Relaxed structures from a DFT study of Rh on Pb's site in PbTiO3 (P4mm)

They can include metastable forms and reference structures, such as a clean host or a free molecule. Learned potentials proposed many of the starting structures, and made any amorphous part.

A periodic cell (O36Pb11RhTi12, charge +1), relaxed in r2SCAN with forces of up to 0.38 eV/Å left:
60
Lattice="7.6846 -3.8423 4.4826 3.8423 7.6846 -4.4826 -3.8423 7.6846 4.4826" pbc="T T T"
O 3.833 5.566 -2.694
Ti 5.703 5.783 -2.39
O 1.534 1.698 -0.556
O 1.894 5.848 -0.629
O 5.723 5.811 -0.624
O 1.865 9.602 -0.57
Pb 7.738 3.829 0.018
Pb -0.01 4.009 0.039
Pb 3.887 3.944 0.051
Pb -0.019 7.707 0.118
Pb 3.824 7.717 0.079
Pb 7.647 7.73 0.087
Pb -0.043 11.533 0.135
Pb 3.814 11.538 0.126
Rh -0.009 0.678 0.418
O 1.613 0.049 1.57
O 3.833 1.828 1.649
O 7.729 2.06 1.631
O 5.699 3.855 1.607
O 9.903 3.903 1.571
O 5.862 -0.004 1.714
O -0.007 2.083 1.717
O 1.957 3.859 1.668
O 7.709 5.67 1.655
O -0.018 5.763 1.703
O 3.837 5.799 1.663
O 1.895 7.698 1.716
O 5.824 7.676 1.661
O 3.854 9.576 1.708
O 1.976 11.52 1.706
O -0.051 9.627 1.821
Ti 5.8 1.927 2.058
Ti 9.655 1.942 2.089
Ti 1.997 1.967 2.116
Ti 5.756 5.759 2.107
Ti 1.909 5.783 2.152
Ti 9.538 5.813 2.161
Ti 1.911 9.609 2.18
Ti 5.776 9.609 2.158
O 5.795 1.956 3.819
O 6.154 -2.142 3.88
O 2.002 1.878 3.868
O -1.909 5.74 3.947
O 1.885 5.786 3.908
O 5.79 5.75 3.862
O 1.966 9.623 3.94
O 5.774 9.578 3.909
Pb 3.865 3.8 4.512
Pb 3.877 7.69 4.542
Pb 0.001 7.615 4.562
O 3.838 5.71 6.011
O 3.843 1.931 6.129
O 1.886 3.843 6.134
O 5.748 3.833 6.149
O 5.723 0.015 6.175
O 0.006 5.864 6.222
O 5.656 7.658 6.238
Ti 2.007 5.719 6.588
Ti 5.683 5.712 6.641
Ti 5.736 1.93 6.68

A periodic cell (O36Pb11RhTi12, charge +1, atomic moments summing to 1.9 μB), relaxed in r2SCAN with forces of up to 0.11 eV/Å left:
60
Lattice="7.6846 -3.8423 4.4826 3.8423 7.6846 -4.4826 -3.8423 7.6846 4.4826" pbc="T T T"
Rh 3.842 7.685 -3.387
O 3.846 5.78 -2.855
Ti 5.859 5.687 -2.425
O 1.884 5.743 -0.659
O 5.815 5.748 -0.668
O 1.884 9.642 -0.657
O 1.991 1.973 -0.528
Pb 7.68 3.848 0.016
Pb 3.858 3.881 0.013
Pb 7.65 7.743 0.048
Pb -0.02 11.477 0.038
Pb -0.034 7.687 0.085
Pb 3.861 7.718 0.115
Pb 3.9 11.487 0.06
O 1.908 -0.001 1.611
O -0.006 1.907 1.617
O 3.857 1.921 1.637
O 5.766 3.847 1.632
O 9.62 3.849 1.614
O 1.907 3.865 1.635
O 3.833 5.774 1.639
O 5.763 -0.007 1.677
O 7.677 1.919 1.655
O -0.01 5.765 1.667
O 7.666 5.76 1.655
O 1.918 7.688 1.657
O 5.756 7.691 1.668
O -0.001 9.603 1.68
O 3.845 9.594 1.681
O 1.915 11.509 1.674
Ti 2.003 2.009 2.036
Ti 9.533 1.841 2.07
Ti 5.762 1.924 2.091
Ti 1.904 5.775 2.1
Ti 5.736 5.752 2.108
Ti 9.521 5.851 2.072
Ti 1.918 9.59 2.128
Ti 5.78 9.614 2.21
O 5.769 1.928 3.85
O 1.954 1.956 3.791
O 5.704 -1.857 3.945
O 1.913 5.764 3.858
O 5.763 5.762 3.864
O 1.923 9.593 3.888
O -1.851 5.707 3.951
O 5.718 9.539 3.954
Pb 7.639 0.054 4.507
Pb 3.83 7.622 4.546
Pb 0.051 7.653 4.512
Pb 3.846 3.839 4.647
O 0.028 5.76 6.148
O 5.761 0.026 6.161
O 3.843 1.916 6.213
O 1.912 3.84 6.21
O 5.776 3.842 6.214
O 3.852 5.769 6.222
O 5.771 7.662 6.172
Ti 5.755 1.946 6.689
Ti 5.767 5.737 6.694
Ti 1.956 5.758 6.683

A periodic cell (O36Pb11RhTi12, charge +3), relaxed in r2SCAN with forces of up to 0.16 eV/Å left:
60
Lattice="7.6846 -3.8423 4.4826 3.8423 7.6846 -4.4826 -3.8423 7.6846 4.4826" pbc="T T T"
Rh 3.853 7.69 -3.65
O 3.842 5.988 -2.815
Ti 5.878 5.676 -2.401
O 5.822 5.74 -0.639
O 1.854 5.774 -0.632
O 1.848 9.601 -0.628
O 1.921 1.926 -0.511
Pb 7.649 3.833 0.029
Pb 3.858 3.876 0.016
Pb -0.043 7.689 0.085
Pb 3.846 7.715 0.118
Pb 7.652 7.741 0.053
Pb 3.907 11.502 0.059
O 1.84 -0.004 1.515
O 9.697 3.846 1.487
O 5.749 3.833 1.623
O 3.809 5.732 1.642
O 5.77 0.001 1.669
O -0.003 1.695 1.695
O 3.845 1.895 1.671
O 7.687 1.95 1.655
O 1.823 3.834 1.712
O 7.672 5.722 1.661
O -0.02 5.79 1.676
O 1.93 7.696 1.673
O 5.745 7.681 1.661
O -0.01 9.585 1.682
O 3.835 9.637 1.673
O 1.839 11.541 1.693
Ti 9.511 1.833 2.097
Ti 5.767 1.919 2.103
Ti 2.02 2.016 2.09
Ti 1.889 5.792 2.111
Ti 5.724 5.754 2.093
Ti 9.495 5.851 2.099
Ti 1.906 9.589 2.123
Ti 5.787 9.619 2.178
O 1.976 1.907 3.846
O 5.811 -1.894 3.947
O 5.794 1.904 3.864
O 1.884 5.823 3.878
O 5.777 5.781 3.853
O 1.917 9.592 3.895
O 5.771 9.576 3.926
O -1.887 5.757 3.968
Pb 7.642 0.088 4.495
Pb 3.829 7.622 4.512
Pb 7.648 7.588 4.484
Pb 0.066 7.661 4.536
Pb 3.866 3.841 4.625
O 5.841 -0.007 6.211
O 3.858 1.879 6.169
O 5.745 3.844 6.215
O 1.938 3.856 6.175
O 0.032 5.781 6.186
O 3.877 5.811 6.172
O 5.856 7.697 6.212
Ti 5.755 1.955 6.698
Ti 5.766 5.731 6.703
Ti 1.992 5.76 6.677

A periodic cell (O36Pb11RhTi12, charge -1), relaxed in r2SCAN with forces of up to 0.10 eV/Å left:
60
Lattice="7.6846 -3.8423 4.4826 3.8423 7.6846 -4.4826 -3.8423 7.6846 4.4826" pbc="T T T"
O 3.846 5.644 -2.811
Rh 3.842 7.681 -2.838
Ti 5.789 5.751 -2.397
O 1.998 1.994 -0.586
O 1.893 5.749 -0.641
O 5.811 5.767 -0.635
O 1.904 9.626 -0.63
Pb 3.838 3.839 0.035
Pb 7.702 3.864 0.013
Pb -0.004 11.521 0.035
Pb -0.028 7.683 0.083
Pb 3.855 7.702 0.079
Pb 7.69 7.701 0.065
Pb 3.854 11.527 0.076
O 2.039 0.002 1.649
O 5.741 -0.01 1.643
O 7.672 1.888 1.632
O 3.858 1.953 1.614
O 5.79 3.848 1.627
O 1.929 3.861 1.61
O -0.011 5.748 1.635
O 7.677 5.78 1.64
O -0.006 9.616 1.645
O -0.002 2.031 1.653
O 9.491 3.847 1.664
O 3.843 5.747 1.663
O 1.884 7.685 1.668
O 5.786 7.696 1.682
O 3.846 9.614 1.696
O 1.935 11.513 1.654
Ti 1.942 1.947 2.063
Ti 5.763 1.926 2.075
Ti 9.585 1.903 2.08
Ti 1.915 5.761 2.087
Ti 5.759 5.763 2.094
Ti 9.588 5.788 2.089
Ti 1.922 9.606 2.11
Ti 5.771 9.612 2.181
O 5.763 1.934 3.836
O 1.955 1.955 3.822
O 1.908 5.74 3.846
O 5.69 -1.849 3.901
O -1.843 5.695 3.906
O 5.771 5.753 3.854
O 5.713 9.537 3.925
O 1.915 9.604 3.87
Pb 7.665 0.005 4.501
Pb 0.009 7.663 4.506
Pb 3.83 3.832 4.615
Pb 3.85 7.666 4.553
O 5.736 0.025 6.134
O 0.02 5.736 6.121
O 5.74 7.664 6.128
O 3.844 1.929 6.179
O 1.917 3.84 6.174
O 5.784 3.844 6.165
O 3.84 5.762 6.172
Ti 5.757 1.929 6.645
Ti 1.931 5.76 6.641
Ti 5.76 5.758 6.637

A periodic cell (O36Pb11RhTi12, atomic moments summing to 0.9 μB), relaxed in r2SCAN with forces of up to 0.36 eV/Å left:
60
Lattice="7.6846 -3.8423 4.4826 3.8423 7.6846 -4.4826 -3.8423 7.6846 4.4826" pbc="T T T"
O 3.842 5.651 -2.722
Rh 3.843 7.681 -2.729
Ti 5.831 5.717 -2.381
O 1.97 1.967 -0.563
O 1.833 5.694 -0.616
O 5.861 5.708 -0.624
O 1.853 9.678 -0.611
Pb 3.849 3.832 -0.001
Pb 7.722 3.846 0.013
Pb -0.028 11.539 0.032
Pb 3.868 11.533 0.039
Pb -0.045 7.687 0.054
Pb 3.861 7.711 0.181
O 3.869 1.939 1.604
O 7.668 1.892 1.624
O 5.776 3.846 1.624
O 1.947 3.865 1.616
O 3.843 5.789 1.557
O 7.673 5.789 1.639
O 1.927 7.686 1.563
O 5.748 7.7 1.587
O 3.849 9.579 1.591
O 1.948 11.508 1.646
O 2.033 0.001 1.746
O 5.747 -0.013 1.657
O 0.003 2.026 1.748
O -0.014 5.766 1.654
O -0.013 9.604 1.655
O 9.499 3.844 1.751
Ti 1.898 5.757 2.047
Ti 5.766 1.918 2.08
Ti 9.545 1.862 2.114
Ti 1.987 1.978 2.083
Ti 5.765 5.75 2.052
Ti 9.556 5.826 2.116
Ti 1.902 9.61 2.062
Ti 5.788 9.632 2.143
O 5.767 1.929 3.839
O 2.011 1.999 3.837
O 1.932 5.776 3.805
O 5.753 5.774 3.809
O 1.935 9.578 3.819
O 5.715 -1.872 3.922
O -1.868 5.727 3.926
O 5.708 9.536 3.886
Pb 3.852 0.027 4.523
Pb 7.652 -0.009 4.51
Pb 0.009 7.656 4.511
Pb 3.84 7.654 4.526
Pb 3.838 3.849 4.589
O 5.744 0.036 6.15
O 0.032 5.742 6.121
O 5.739 7.655 6.138
O 3.84 1.922 6.177
O 1.906 3.843 6.171
O 5.77 3.845 6.165
O 3.838 5.759 6.177
Ti 5.748 1.943 6.664
Ti 5.747 5.745 6.659
Ti 1.944 5.76 6.658

A periodic cell (O36Pb11RhTi12, charge +2, atomic moments summing to 0.9 μB), relaxed in r2SCAN with forces of up to 0.26 eV/Å left:
60
Lattice="7.6846 -3.8423 4.4826 3.8423 7.6846 -4.4826 -3.8423 7.6846 4.4826" pbc="T T T"
O 3.834 5.57 -2.721
Ti 5.713 5.745 -2.41
O 1.896 5.832 -0.651
O 1.457 1.66 -0.568
O 5.723 5.8 -0.643
O 1.876 9.617 -0.546
Pb 7.685 3.822 0.001
Pb -0.011 4.032 0.018
Pb 3.877 3.956 0.042
Pb -0.017 7.702 0.108
Pb 3.834 7.704 0.102
Pb 7.646 7.741 0.09
Pb -0.041 11.531 0.122
Pb 3.821 11.523 0.129
Rh -0.014 0.634 0.447
O 1.528 0.071 1.562
O 7.736 2.09 1.625
O 5.691 3.855 1.589
O 9.987 3.925 1.563
O 5.874 -0.002 1.702
O 3.82 1.812 1.669
O -0.011 2.095 1.688
O 1.952 3.867 1.704
O 7.722 5.642 1.676
O -0.017 5.762 1.705
O 3.834 5.799 1.68
O 1.889 7.699 1.72
O 5.841 7.67 1.676
O 3.858 9.569 1.716
O 1.99 11.52 1.709
O -0.059 9.64 1.838
Ti 5.802 1.924 2.046
Ti 9.648 1.892 2.066
Ti 2.007 2.001 2.132
Ti 5.755 5.757 2.119
Ti 1.905 5.794 2.168
Ti 9.524 5.853 2.189
Ti 1.906 9.602 2.174
Ti 5.78 9.613 2.163
O 5.805 1.956 3.808
O 6.227 -2.176 3.873
O 1.99 1.871 3.88
O 5.787 5.742 3.874
O 1.869 5.813 3.929
O 1.963 9.627 3.937
O 5.795 9.599 3.915
O -1.922 5.767 3.96
Pb 3.877 3.783 4.506
Pb 3.869 7.692 4.522
Pb 0.04 7.609 4.551
O 3.84 5.708 5.992
O 3.848 1.94 6.129
O 5.757 3.836 6.135
O 1.878 3.852 6.128
O 5.72 0.022 6.205
O 0.004 5.896 6.225
O 5.642 7.654 6.239
Ti 2.018 5.71 6.572
Ti 5.682 5.691 6.628
Ti 5.734 1.942 6.692

A periodic cell (O36Pb11RhTi12, charge +2, atomic moments summing to 3 μB), relaxed in r2SCAN with forces of up to 0.25 eV/Å left:
60
Lattice="7.6846 -3.8423 4.4826 3.8423 7.6846 -4.4826 -3.8423 7.6846 4.4826" pbc="T T T"
Rh 3.84 7.683 -3.2
O 3.845 5.81 -2.886
Ti 5.91 5.645 -2.461
O 1.881 5.748 -0.683
O 5.81 5.748 -0.705
O 1.883 9.64 -0.694
O 2.02 1.991 -0.5
Pb 3.868 3.897 -0.027
Pb 7.634 3.855 -0.011
Pb 7.632 7.765 0.039
Pb -0.044 7.685 0.084
Pb 3.864 7.725 0.17
O 1.876 -0.003 1.571
O -0.006 1.873 1.576
O 3.866 1.908 1.636
O 5.758 3.845 1.62
O 9.647 3.848 1.574
O 1.899 3.879 1.632
O 7.651 5.748 1.65
O 3.824 5.762 1.64
O 5.767 -0.005 1.676
O 7.67 1.933 1.651
O -0.015 5.77 1.666
O 1.913 7.69 1.659
O 5.757 7.688 1.675
O 0 9.602 1.675
O 3.848 9.605 1.686
O 1.912 11.498 1.662
Ti 9.489 1.792 2.049
Ti 2.045 2.06 2
Ti 9.475 5.899 2.036
Ti 5.763 1.925 2.09
Ti 1.896 5.789 2.103
Ti 5.717 5.754 2.111
Ti 1.92 9.579 2.131
Ti -1.912 9.568 2.245
Ti 5.78 9.61 2.249
O 1.945 1.942 3.754
O 5.779 1.929 3.852
O 1.914 5.781 3.863
O 5.758 5.759 3.869
O 1.926 9.587 3.892
O 5.688 -1.828 3.971
O -1.823 5.686 3.986
O 5.692 9.511 3.986
Pb 7.628 0.109 4.476
Pb 0.089 3.789 4.521
Pb 0.098 7.646 4.482
Pb 3.825 7.596 4.527
Pb 7.663 7.581 4.489
Pb 3.837 3.834 4.678
O 0.047 5.772 6.146
O 5.773 0.043 6.155
O 3.843 1.91 6.238
O 1.91 3.839 6.238
O 5.774 3.841 6.239
O 3.86 5.77 6.248
O 5.786 7.65 6.175
Ti 5.755 1.955 6.73
Ti 1.971 5.76 6.714

A periodic cell (O36Pb11RhTi12, atomic moments summing to 1 μB), relaxed in r2SCAN with forces of up to 0.14 eV/Å left:
60
Lattice="7.6846 -3.8423 4.4826 3.8423 7.6846 -4.4826 -3.8423 7.6846 4.4826" pbc="T T T"
Rh 3.839 7.684 -3.018
O 3.849 5.65 -2.839
Ti 5.816 5.698 -2.422
O 1.909 5.749 -0.667
O 5.808 5.748 -0.664
O 1.915 9.63 -0.662
O 1.999 1.993 -0.555
Pb 3.849 3.862 0.02
Pb 7.675 3.856 0.023
Pb -0.009 11.506 0.018
Pb -0.034 7.685 0.073
Pb 3.859 7.71 0.133
Pb 7.67 7.722 0.057
Pb 3.881 11.508 0.064
O 3.853 1.933 1.619
O 7.673 1.902 1.641
O -0.005 2.035 1.624
O 5.774 3.848 1.622
O 1.935 3.88 1.613
O -0.011 5.756 1.646
O 7.672 5.766 1.639
O 1.95 0.001 1.656
O 5.751 -0.01 1.658
O 9.569 3.847 1.659
O 3.841 5.767 1.656
O 1.899 7.688 1.654
O 5.778 7.693 1.677
O 0.001 9.611 1.661
O 3.85 9.596 1.691
O 1.945 11.498 1.657
Ti 1.961 2.002 2.034
Ti 9.569 1.849 2.059
Ti 5.759 1.927 2.08
Ti 1.908 5.774 2.097
Ti 5.753 5.758 2.107
Ti 9.565 5.84 2.064
Ti 1.921 9.594 2.122
Ti 5.777 9.611 2.209
O 5.754 1.941 3.84
O 1.942 1.961 3.791
O 5.689 -1.841 3.929
O -1.839 5.691 3.932
O 5.767 5.746 3.863
O 1.905 5.763 3.855
O 5.712 9.528 3.949
O 1.921 9.593 3.882
Pb 7.653 0.025 4.487
Pb 3.84 7.642 4.549
Pb 0.037 7.657 4.517
Pb 3.838 3.834 4.631
O 5.731 0.041 6.135
O 0.022 5.754 6.13
O 5.742 7.647 6.143
O 3.84 1.932 6.196
O 1.904 3.838 6.199
O 5.785 3.842 6.183
O 3.843 5.759 6.201
Ti 5.755 1.941 6.674
Ti 5.764 5.74 6.67
Ti 1.94 5.755 6.67

A periodic cell (O36Pb11RhTi12, charge +1), relaxed in r2SCAN with forces of up to 0.12 eV/Å left:
60
Lattice="7.6846 -3.8423 4.4826 3.8423 7.6846 -4.4826 -3.8423 7.6846 4.4826" pbc="T T T"
O 3.835 5.674 -2.625
Rh 3.845 7.684 -2.451
Ti 5.854 5.703 -2.341
O 1.775 5.645 -0.557
O 5.913 5.65 -0.589
O 1.797 9.729 -0.567
O 1.938 1.947 -0.536
Pb 3.858 3.8 -0.034
Pb 7.767 3.821 0.015
Pb -0.045 3.798 0.051
Pb 3.86 7.708 0.188
O 3.843 5.834 1.426
O 1.974 7.692 1.435
O 5.706 7.694 1.455
O 3.846 9.541 1.451
O 3.873 1.922 1.605
O 7.675 1.902 1.628
O 5.757 3.833 1.622
O 1.971 3.862 1.636
O 7.682 5.798 1.637
O 1.967 11.514 1.646
O 5.758 -0.013 1.666
O -0.02 5.791 1.668
O -0.025 9.589 1.671
O 2.014 -0.002 1.852
O 0.004 2.01 1.856
O 9.524 3.838 1.85
Ti 5.785 5.724 1.986
Ti 1.873 5.751 1.989
Ti 1.872 9.625 2.004
Ti 5.772 1.903 2.088
Ti 2.011 1.987 2.123
Ti 5.808 9.65 2.063
Ti 9.522 1.834 2.179
Ti 9.54 5.85 2.165
O 1.957 5.827 3.745
O 5.737 5.815 3.741
O 5.777 1.917 3.846
O 1.965 9.549 3.759
O 5.686 9.51 3.801
O 5.739 -1.892 3.93
O 2.062 2.038 3.874
O -1.896 5.753 3.934
Pb 3.882 0.026 4.478
Pb 0.019 3.879 4.477
Pb 7.601 3.854 4.504
Pb 0.015 7.649 4.52
Pb 3.841 7.655 4.5
Pb 7.629 7.734 4.522
Pb 3.847 3.875 4.565
O 0.035 5.758 6.124
O 5.752 0.036 6.174
O 3.842 1.903 6.162
O 1.889 3.851 6.152
O 5.756 3.851 6.161
O 3.837 5.761 6.175
O 5.741 7.655 6.16
Ti 5.738 1.958 6.67
Ti 5.727 5.736 6.686
Ti 1.956 5.761 6.664

A periodic cell (O69Pb22RhTi23, charge +1), relaxed in r2SCAN:
115
Lattice="-11.5269 3.8423 0 0 -11.5269 4.4826 -3.8423 7.6846 8.9651" pbc="T T T"
O -1.604 0.059 1.601
O -9.926 3.902 1.603
O -3.815 -1.774 1.689
O -9.524 0.001 1.697
O -5.846 0.026 1.683
O -3.825 1.828 1.688
O -7.726 2.071 1.676
O -11.528 1.731 1.773
Ti -5.759 -1.895 2.128
Ti -1.865 -1.905 2.098
Ti -9.665 1.94 2.097
Ti -5.798 1.931 2.11
Ti -9.602 -1.913 2.152
Ti -1.99 1.972 2.166
O -9.977 -6.007 3.932
O -5.711 -5.782 3.936
O -1.907 -5.74 3.923
O -9.603 -1.9 3.915
O -5.781 -1.912 3.891
O -1.914 -1.859 3.861
O -5.784 1.941 3.867
O -1.964 1.928 3.916
O -9.613 1.983 3.86
O -9.55 5.769 3.91
Pb -7.732 -7.718 4.531
Pb -11.515 -3.692 4.542
Pb -3.877 -7.621 4.574
Pb -3.813 -3.796 4.578
Pb -7.633 -3.746 4.58
Pb -3.85 0.011 4.611
Pb -11.509 0.077 4.581
Pb -7.692 0.056 4.59
Pb -3.858 3.838 4.624
Pb -11.517 3.856 4.592
Pb -7.677 3.855 4.624
Rh -11.526 -7.019 4.914
O -5.689 -7.687 6.123
O -7.701 -5.861 6.149
O -3.835 -5.725 6.144
O -7.681 -1.897 6.144
O -1.957 -7.675 6.165
O -11.524 -5.599 6.213
O -9.557 -3.828 6.172
O -5.807 -3.838 6.15
O -1.905 -3.818 6.168
O -11.513 -1.919 6.176
O -3.845 -1.922 6.192
O -9.608 0.025 6.186
O -5.769 0.012 6.187
O -11.518 1.948 6.18
O -7.686 1.934 6.204
O -3.848 1.922 6.209
O -13.453 3.849 6.186
O -5.761 3.845 6.213
O -9.599 3.855 6.21
O -11.523 5.777 6.201
O -7.674 5.777 6.217
O -13.456 7.686 6.204
Ti -5.753 -5.767 6.58
Ti -9.533 -5.709 6.641
Ti -1.91 -5.738 6.609
Ti -9.592 -1.888 6.638
Ti -5.763 -1.9 6.637
Ti -1.909 -1.903 6.65
Ti -9.604 1.941 6.676
Ti -5.767 1.924 6.671
Ti -13.446 5.76 6.657
Ti -9.603 5.767 6.668
Ti -5.747 5.76 6.681
O -5.767 -5.774 8.335
O -13.442 -1.911 8.364
O -9.586 -1.903 8.396
O -5.786 -1.916 8.391
O -13.422 1.928 8.405
O -9.62 1.925 8.433
O -5.78 1.906 8.43
O -13.433 5.739 8.417
O -9.595 5.781 8.428
O -5.759 5.759 8.432
O -13.463 9.604 8.421
Pb -3.837 -3.904 9.015
Pb -7.647 7.657 9.038
Pb -11.533 -3.817 9.131
Pb -7.675 -3.844 9.114
Pb -11.518 -0.012 9.107
Pb -7.658 -0.023 9.145
Pb -3.84 0.02 9.086
Pb -11.546 3.814 9.14
Pb -7.679 3.835 9.096
Pb -3.845 3.874 9.075
Pb -11.55 7.676 9.068
O -3.838 -1.963 10.522
O -5.75 -3.859 10.624
O -13.45 -0.015 10.628
O -3.845 -5.767 10.656
O -9.598 -3.834 10.688
O -11.532 -1.925 10.687
O -9.613 -0.004 10.692
O -5.702 -0.031 10.742
O -7.681 1.873 10.69
O -3.839 1.964 10.681
O -13.505 3.81 10.742
O -9.551 3.849 10.695
O -5.846 3.843 10.671
O -11.524 5.709 10.67
O -7.639 -1.921 10.78
O -11.562 1.927 10.792
Ti -5.675 -1.987 11.123
Ti -9.593 -1.92 11.15
Ti -13.52 1.855 11.126
Ti -9.603 1.922 11.143
Ti -5.761 1.926 11.125
Ti -13.471 -1.924 11.153
O -5.389 -2.167 12.894
O -9.64 -1.903 12.904

A periodic cell (O69Pb22RhTi23, charge -1), relaxed in r2SCAN:
115
Lattice="-11.5269 3.8423 0 0 -11.5269 4.4826 -3.8423 7.6846 8.9651" pbc="T T T"
O -3.851 -1.946 1.669
O -9.58 -0.013 1.679
O -5.738 0.004 1.684
O -2.03 0.008 1.698
O -11.52 1.812 1.697
O -7.664 1.904 1.675
O -3.852 1.953 1.675
Rh -11.523 3.846 1.669
O -9.488 3.85 1.697
Ti -9.602 -1.917 2.135
Ti -5.755 -1.912 2.13
Ti -1.935 -1.935 2.116
Ti -9.58 1.909 2.125
Ti -5.758 1.931 2.14
Ti -1.934 1.949 2.126
O -5.769 -5.755 3.896
O -1.913 -5.757 3.893
O -9.544 -5.698 3.94
O -9.604 -1.912 3.895
O -5.745 -1.906 3.89
O -1.934 -1.93 3.875
O -9.582 1.913 3.885
O -5.759 1.929 3.9
O -1.931 1.944 3.887
O -9.582 5.783 3.882
Pb -7.699 -7.68 4.547
Pb -11.526 -3.854 4.543
Pb -3.847 -7.672 4.58
Pb -7.677 -3.831 4.578
Pb -3.838 -3.829 4.579
Pb -11.523 0.006 4.588
Pb -7.676 0.01 4.59
Pb -3.834 0.008 4.589
Pb -11.52 3.85 4.575
Pb -7.668 3.856 4.607
Pb -3.837 3.864 4.61
O -5.779 -7.674 6.166
O -1.935 -7.662 6.157
O -7.665 -5.727 6.158
O -3.841 -5.746 6.16
O -11.521 -5.647 6.176
O -9.583 -3.815 6.159
O -5.749 -3.829 6.162
O -1.923 -3.836 6.154
O -11.522 -1.912 6.159
O -7.673 -1.899 6.173
O -3.836 -1.919 6.158
O -9.596 0.005 6.16
O -5.744 0.005 6.165
O -11.524 1.904 6.188
O -7.676 1.915 6.176
O -3.838 1.935 6.173
O -13.465 3.848 6.192
O -9.577 3.844 6.192
O -5.764 3.849 6.187
O -11.523 5.791 6.194
O -7.675 5.773 6.184
O -13.453 7.693 6.187
Ti -5.755 -5.755 6.616
Ti -1.918 -5.754 6.612
Ti -9.578 -5.733 6.604
Ti -9.601 -1.912 6.621
Ti -5.754 -1.919 6.621
Ti -1.919 -1.916 6.624
Ti -9.605 1.921 6.63
Ti -5.757 1.922 6.628
Ti -13.443 5.767 6.637
Ti -9.601 5.763 6.633
Ti -5.754 5.774 6.688
O -5.755 -5.753 8.376
O -13.45 -1.91 8.371
O -9.607 -1.92 8.381
O -5.747 -1.926 8.378
O -13.456 1.907 8.381
O -9.612 1.906 8.387
O -5.757 1.913 8.386
O -5.817 5.707 8.431
O -13.449 5.763 8.394
O -9.594 5.759 8.389
O -13.384 9.548 8.429
Pb -3.838 3.861 9.032
Pb -7.656 7.698 9.027
Pb -11.535 -3.829 9.091
Pb -7.666 -3.844 9.089
Pb -3.842 -3.844 9.127
Pb -11.543 -0.001 9.091
Pb -7.673 -0.014 9.088
Pb -3.839 -0.013 9.092
Pb -11.536 3.83 9.093
Pb -7.688 3.838 9.065
Pb -11.514 7.683 9.067
O -3.838 1.926 10.648
O -5.779 3.825 10.637
O -3.842 -5.769 10.694
O -9.594 -3.839 10.655
O -5.77 -3.84 10.69
O -11.53 -1.926 10.663
O -7.678 -1.916 10.661
O -3.839 -1.912 10.689
O -13.434 -0.001 10.691
O -9.61 -0.003 10.653
O -5.756 -0.005 10.659
O -11.533 1.918 10.661
O -7.687 1.903 10.655
O -13.446 3.837 10.662
O -9.613 3.836 10.652
O -11.52 5.753 10.653
Ti -9.602 -1.919 11.104
Ti -9.608 1.924 11.104
Ti -5.76 1.922 11.1
Ti -13.455 -1.912 11.17
Ti -5.75 -1.926 11.16
Ti -13.455 1.915 11.162
O -9.601 -1.921 12.862
O -5.822 -1.859 12.902

A periodic cell (O69Pb22RhTi23, atomic moments summing to 0.9 μB), relaxed in r2SCAN with forces of up to 0.10 eV/Å left:
115
Lattice="-11.5269 3.8423 0 0 -11.5269 4.4826 -3.8423 7.6846 8.9651" pbc="T T T"
O -3.863 -1.953 1.677
O -9.582 -0.027 1.686
O -5.741 -0.002 1.693
O -7.661 1.898 1.682
O -3.856 1.948 1.688
O -2.028 0.002 1.777
O -11.527 1.813 1.771
Rh -11.525 3.843 1.781
O -9.495 3.849 1.776
Ti -1.975 -1.979 2.145
Ti -5.772 -1.919 2.139
Ti -9.55 1.872 2.141
Ti -5.759 1.927 2.146
Ti -9.61 -1.938 2.152
Ti -1.966 1.982 2.16
O -5.77 -5.761 3.917
O -1.915 -5.767 3.909
O -1.98 -1.975 3.899
O -9.609 -1.919 3.91
O -5.756 -1.914 3.899
O -9.544 1.868 3.895
O -5.762 1.924 3.906
O -1.973 1.984 3.913
O -9.541 5.82 3.91
O -9.564 -5.72 3.981
Pb -7.701 -7.678 4.571
Pb -3.859 -7.665 4.585
Pb -11.529 -3.862 4.568
Pb -7.67 -3.822 4.589
Pb -3.854 -3.836 4.593
Pb -11.522 -0.01 4.574
Pb -7.672 0.002 4.603
Pb -3.853 0.009 4.581
Pb -7.651 3.857 4.604
Pb -3.844 3.873 4.629
Pb -11.52 3.853 4.678
O -11.526 1.944 6.127
O -13.428 3.848 6.13
O -9.617 3.845 6.134
O -11.523 5.75 6.14
O -5.778 -7.673 6.187
O -1.938 -7.658 6.175
O -7.656 -5.728 6.18
O -3.836 -5.746 6.179
O -9.584 -3.811 6.177
O -5.752 -3.826 6.186
O -1.913 -3.833 6.166
O -11.522 -1.919 6.173
O -7.681 -1.899 6.194
O -3.841 -1.905 6.173
O -9.613 0.009 6.176
O -5.755 0.009 6.181
O -7.682 1.927 6.195
O -3.838 1.92 6.191
O -5.759 3.846 6.208
O -7.672 5.758 6.205
O -13.442 7.692 6.216
O -11.522 -5.655 6.261
Ti -5.743 -5.754 6.638
Ti -9.543 -5.702 6.638
Ti -1.913 -5.745 6.628
Ti -9.607 -1.906 6.641
Ti -5.761 -1.912 6.642
Ti -1.935 -1.927 6.607
Ti -9.597 1.912 6.62
Ti -5.759 1.923 6.649
Ti -13.458 5.779 6.629
Ti -9.582 5.778 6.621
Ti -5.742 5.773 6.711
O -5.752 -5.754 8.397
O -13.449 -1.91 8.386
O -9.611 -1.92 8.4
O -5.752 -1.924 8.399
O -13.451 1.915 8.363
O -9.626 1.917 8.376
O -5.759 1.912 8.407
O -13.446 5.747 8.385
O -9.6 5.755 8.377
O -5.801 5.716 8.455
O -13.403 9.567 8.464
Pb -7.649 7.689 9.046
Pb -11.538 -3.81 9.092
Pb -7.655 -3.833 9.109
Pb -3.838 -3.843 9.139
Pb -11.55 -0.005 9.113
Pb -7.678 -0.022 9.108
Pb -3.844 -0.024 9.107
Pb -11.547 3.816 9.106
Pb -7.699 3.82 9.068
Pb -3.846 3.856 9.054
Pb -11.508 7.669 9.067
O -3.837 -5.772 10.717
O -9.609 -3.839 10.676
O -5.77 -3.849 10.713
O -11.535 -1.921 10.689
O -7.68 -1.921 10.693
O -3.84 -1.921 10.71
O -13.44 -0.001 10.712
O -9.613 -0.002 10.67
O -5.759 -0.019 10.684
O -11.541 1.913 10.686
O -7.692 1.9 10.672
O -3.842 1.92 10.663
O -13.454 3.824 10.685
O -9.616 3.831 10.662
O -5.785 3.812 10.651
O -11.528 5.749 10.659
Ti -9.606 -1.915 11.128
Ti -9.615 1.921 11.125
Ti -5.765 1.901 11.115
Ti -13.455 -1.907 11.202
Ti -5.748 -1.939 11.192
Ti -13.462 1.904 11.201
O -9.604 -1.916 12.886
O -5.805 -1.882 12.937
